{"compound": "Mg4Zn3CdSe8", "space_group": "C2", "system": "uniaxial [001] strain of +3%", "method": "r²SCAN0", "computed minimum direct energy gap [eV]": 3.755}
{"compound": "Cs6AgAuO2", "space_group": "P-6m2", "method": "DFT-r2SCAN", "ΔE_f [eV/atom]": -0.8}
{"compound": "CsCl-type CsBr", "method": "GW (G0W0 from r²SCAN)", "computed minimum direct energy gap [eV]": 6.977, "experiment": "band gap = 7.3 eV"}
{"compound": "CsZn2I5", "space_group": "C2", "method": "DFT-PBEsol", "computed bandgap [eV]": 3.1}
{"compound": "SrCu3Al2", "space_group": "P6/mmm", "method": "DFT (LDA)", "computed bandgap [eV]": 0.0}
{"compound": "Cr2Cu2SbS6", "space_group": "C2/m", "system": "FM configuration", "method": "DFT-PBEsol", "average volume per atom [A^3/atom]": 21}
{"compound": "Ca4MgZn3Ge4", "space_group": "Imm2", "system": "keeping the Ba4MgZn3Ge4 lattice", "method": "DFT-HSE06", "computed bandgap [eV]": 0.0}
{"compound": "In4NP2As", "space_group": "P3m1", "method": "PBEsol+D3", "remark": "doubtful: it includes the strain energy of another functional's geometry", "ΔE_f [eV/atom]": 0.0}
{"compound": "ordered GaSe0.5S0.5", "space_group": "P2/m", "system": "+1% [010] uniaxial strain, lateral dimensions fixed", "method": "DFT-PBEsol", "mean NN distance [Å]": 2.395, "shortest Ga–neighbor distance in the first coordination shell [Å]": 2.366, "longest Ga–X distance (X = first-shell neighbor) [Å]": 2.525}
{"compound": "LiNbO3-type ZnGeO3", "space_group": "R3c", "system": "biaxially strained by -1.6% in the (11-20) plane", "method": "DFT-r2SCAN", "threshold energy for strong absorption (10 per micrometer) [eV]": 4.411, "optical reflectance for 589 nm light [%]": 12.03, "refractive index at 589 nm": 2.062, "k (589 nm)": 0.000, "refractive index at 193 nm": 2.330, "k (193 nm)": 0.455}
{"compound": "beta-Bi2O3", "method": "DD-r²SCANH", "computed minimum direct energy gap [eV]": 2.980, "experiment": "band gap = 2.58 eV (β, tetragonal)"}
{"compound": "Ba2IrO4", "space_group": "I4/mmm", "system": "+2% (001) biaxial strain, out-of-plane dimension fixed", "method": "DFT (LDA)", "N(E) within ~0.2 eV of E_F [states/eV per atom]": 0.551, "strain energy per atom [meV per atom]": 12.32, "direction-averaged in-plane stress σ_ip (positive for tension) [GPa]": 6.646}
{"compound": "CO2", "space_group": "Pbcn", "system": "3 GPa", "method": "HSE06+D3", "average volume per atom [A^3/atom]": 12, "experiment": "CO2 (Pa-3) at ambient pressure: volume = 14.82 Å³/atom (150 K, diffraction)"}
{"compound": "RbCaSbCl6", "space_group": "P312", "method": "PET-MAD-S 1.6 (machine-learned potential)", "average volume per atom [A^3/atom]": 34}
{"compound": "MgYAu2", "space_group": "Amm2", "method": "DFT-HSE06", "computed bandgap [eV]": 0.0}
{"compound": "Sr2CaBr6", "space_group": "C2/m", "method": "PET-OMat-S+D3(BJ) (machine-learned potential)", "incompressibility [GPa]": 20}
{"compound": "CsKMgPb", "space_group": "Ama2", "method": "DFT-r2SCAN", "transverse sound velocity v_t of the polycrystalline aggregate [km s⁻¹]": 1.194, "Debye characteristic temperature from elastic data [K]": 111.8}
{"compound": "SnO2", "space_group": "P-3m1", "method": "rev-vdW-DF2", "remark": "without LO-TO splitting", "highest-frequency Γ mode without LO–TO splitting [1/cm]": 484, "experiment": "SnO2 (P42/mnm): highest zone-centre phonon = 781 cm⁻¹ (Raman)"}
{"compound": "Pb6Mg2TeSSe6", "space_group": "I4mm", "method": "DFT-PBEsol", "remark": "doubtful: the gap is so narrow that the bands may be crossed or inverted", "computed minimum direct energy gap [eV]": 0.058}
{"compound": "V3Cr3Ge2", "space_group": "R32", "method": "DFT-PBEsol", "average volume per atom [A^3/atom]": 12}
{"compound": "Ti3TaC2N2", "space_group": "R-3m", "method": "GFN1-xTB (tight binding)", "average volume per atom [A^3/atom]": 9}
{"compound": "InAlSbAs", "space_group": "P3m1", "method": "DFT-PBEsol", "C44 [GPa]": 20.94, "polycrystalline Poisson's ratio ν (Hill average)": 0.292, "calculated Vickers hardness (empirical relation) [GPa]": 3.966, "longitudinal wave velocity of the polycrystalline aggregate [km s⁻¹]": 4.269, "transverse sound velocity v_t of the polycrystalline aggregate [km s⁻¹]": 2.316, "Debye characteristic temperature from elastic data [K]": 251.3}
{"compound": "MnCd7SeTe7", "space_group": "Pmm2", "method": "DFT-r2SCAN", "conduction-band effective mass [m_0]": 0.09}
{"compound": "fluorite-type PtSn2", "system": "biaxially strained by -1.5% in the (111) plane", "method": "PET-OMat-S (machine-learned potential)", "average volume per atom [A^3/atom]": 23, "experiment": "unstrained PtSn2 (Fm-3m): volume = 22.19 Å³/atom (diffraction)"}
{"compound": "InAl5SbAs5", "space_group": "P3m1", "method": "SevenNet-0 (machine-learned potential)", "ΔE_f [eV/atom]": -0.4}
{"compound": "Xe", "space_group": "P63/mmc", "system": "at 6 GPa", "method": "HSE06+D3", "cell parameter a [Å]": 3.823, "cell length c [Å]": 6.245, "density ρ [g/cm^3]": 5.518, "mean NN distance [Å]": 3.823, "shortest Xe–neighbor distance in the first coordination shell [Å]": 3.823, "longest Xe–X distance (X = first-shell neighbor) [Å]": 3.824, "experiment": "Xe (P63/mmc): a = 4.34 Å (film, 26 K); Xe (fcc, Fm-3m) at ambient pressure: density = 3.78 g/cm³ (4 K)"}
{"compound": "Mg3STe2", "space_group": "Imm2", "method": "PET-OMat-S (machine-learned potential)", "average volume per atom [A^3/atom]": 30}
{"compound": "TaPd6Al", "space_group": "P4/mmm", "method": "PET-OMat-S (machine-learned potential)", "remark": "without LO-TO splitting", "highest-frequency Γ mode without LO–TO splitting [1/cm]": 217}
{"compound": "C20H24N4O10", "space_group": "P-1", "system": "1.5 GPa", "method": "HSE06+D3", "longest H–X distance (X = first-shell neighbor) [Å]": 1.092, "relative volume change [%]": -7.981}
{"compound": "Tl2MnF6", "space_group": "P-3m1", "method": "DFT (LDA)", "orientationally averaged effective hole mass (harmonic average) [m_0]": 1.494, "highest spin moment of any atom [μB]": 2.607}
{"compound": "Ga4BP5", "space_group": "R3m", "system": "9 GPa", "method": "r²SCAN+D3(BJ)", "conduction-band effective mass [m_0]": 0.39}
{"compound": "C15 TaV2", "space_group": "Fd-3m", "method": "DFT-HSE06", "N(E) within ~0.2 eV of E_F [states/eV per atom]": 1.208}